First-principles data

At the vdW-DF-cx level, K2Mg(CO3)2 (R-3m) shows an enthalpy of formation of -2.0 eV atom⁻¹. According to vdW-DF2, HoPO4 (I41/amd) has an a-axis lattice constant of 6.996 Å and a lattice parameter c of 6.154 Å. Experiment gives it a = 6.892, c = 6.034 Å (powder X-ray diffraction). According to GGA-PBEsol, NaBaP3O9 (P212121, #19) has a calculated smallest direct gap of 5.48 eV. According to revPBE+D3, Na2Mg(CO3)2 (R-3, #148) has an elastic stiffness constant C33 of 96.1 GPa, an elastic stiffness constant C44 of 22.3 GPa and an elastic stiffness constant C66 of 64.1 GPa. At the PBE0 level, monazite LaPO4 shows a K0 of 112 GPa. Experimentally, LaPO4 (P21/c) has a bulk modulus of 99 GPa (monazite). At the rev-vdW-DF2 level, bowieite (Rh2S3) shows a cell volume per atom of 16 Å^3/atom. Measurements on it find a volume of 15.54 Å³/atom (diffraction). At the HISS level, TlAsSe2 (P21/c, #14) (lattice parameters and atomic positions from r2SCAN+rVV10) shows a calculated smallest direct gap of 1.62 eV. At the r²SCAN level, trippkeite (CuAs2O4) shows a site-resolved spin magnetic moment of Cu of 0.69 μ_B. At the r²SCAN level, C15 ZrCo2 (Fd-3m, #227) shows a total magnetic moment per atom of 0.7 μB per atom. At the r²SCAN+rVV10 level, Re2O7 (P212121, #19) shows a cell volume per atom of 14 Å^3/atom. As measured, Re2O7 (P212121) has a volume of 14.38 Å³/atom (diffraction). According to r²SCAN, Rb3Ti3O(PO4)3(P2O7) (Pca21) has an a-axis lattice constant of 18.356 Å, a length of lattice vector b of 6.314 Å and a lattice parameter c of 14.840 Å. Experiment gives it a = 18.297, b = 6.304, c = 14.794 Å (orthorhombic, single crystal, 296.15 K, single-crystal XRD, on the paper's own axes). At the rVV10 level, tetragonal TlSe (I4/mcm) shows a longitudinal sound speed cl of 2.36 km s⁻¹, a transverse acoustic velocity of 1.24 km s⁻¹ and a Debye characteristic temperature of 132 K. As measured, it has a Debye temperature of 180 K (tetragonal). At the revTPSS level, zircon-type ErVO4 shows a cell volume per atom of 13 Å^3/atom. Experiment gives it a volume of 13.17 Å³/atom (diffraction). At the GGA-PBEsol level, rhodochrosite (MnCO3) (R-3c) shows an enthalpy of formation of -1.4 eV atom⁻¹. Measurements on it find a formation enthalpy of -211 kcal/mol (298 K, precipitated). According to r²SCAN, antifluorite Mg2Ge (Fm-3m, #225) has an a-axis lattice constant of 6.367 Å. Experiment gives it a = 6.364 Å (CaF2 type, powder X-ray diffraction). According to rev-vdW-DF2, Ba2GdInSe5 (Cmc21, #36) (remark: in its own antiferromagnetic order) has a total magnetic moment per atom of 0.0 μB per atom. At the LDA level, K2CuNbS4 (Fddd, #70) shows an a-axis lattice constant of 5.433 Å, a length of lattice vector b of 12.599 Å and a lattice parameter c of 22.225 Å. Experiment gives it a = 5.585, b = 13.132, c = 23.126 Å (diffraction, on the paper's own axes). According to HSE, Ba2YInSe5 (Cmc21, #36) has a calculated band-gap energy of 2.1 eV. In the lab, it shows a band gap of 2.31 eV (powder, diffuse reflectance). According to PBE0, Cd4As2Br3 (Pa-3) has an enthalpy of formation of -0.6 eV atom⁻¹. At the PBE+D3 level, K2CuGa3Se6 (C2/c, #15) shows an enthalpy of formation of -0.8 eV atom⁻¹. At the rVV10 level, LiGdF4 (I41/a, #88) shows a cell volume per atom of 13 Å^3/atom. At the QSGW with the vertex level, orthorhombic GeS (Pnma, #62) (lattice parameters and atomic positions from r2SCAN+rVV10) shows a calculated band-gap energy of 1.9 eV. Experiment gives it a band gap of 1.6 eV. According to CAM-B3LYP, CuCd(SeO3)2 (P21/c) (on the r2SCAN structure) has a calculated smallest direct gap of 7.22 eV. At the r²SCAN level, rock-salt LaP (Fm-3m) shows an enthalpy of formation of -1.8 eV atom⁻¹. As measured, LaP (Fm-3m) has a formation enthalpy of -72.2 kcal/mol (NaCl type).